Simulation summary

[GGA-PBE] 2H-Au: ρ_calc = 18.16 g/cm^3, mean nearest-neighbour distance = 2.922 Å, unit-cell parameter a = 2.922 Å, c-axis length = 4.873 Å, shortest interatomic distance involving Au = 2.922 Å; vs measured: a = 2.9, c = 4.88 Å (diffraction); Au (ccp, Fm-3m): density = 19.32 g/cm³ (293 K)
[r²SCAN] orthorhombic zirconium tantalum niobium nitride ZrTa₂NbN₄ (space group Cmmm), under 1.5 GPa pressure: electronic density of states near the Fermi level (within about 0.2 eV) = 0.369 states/eV per atom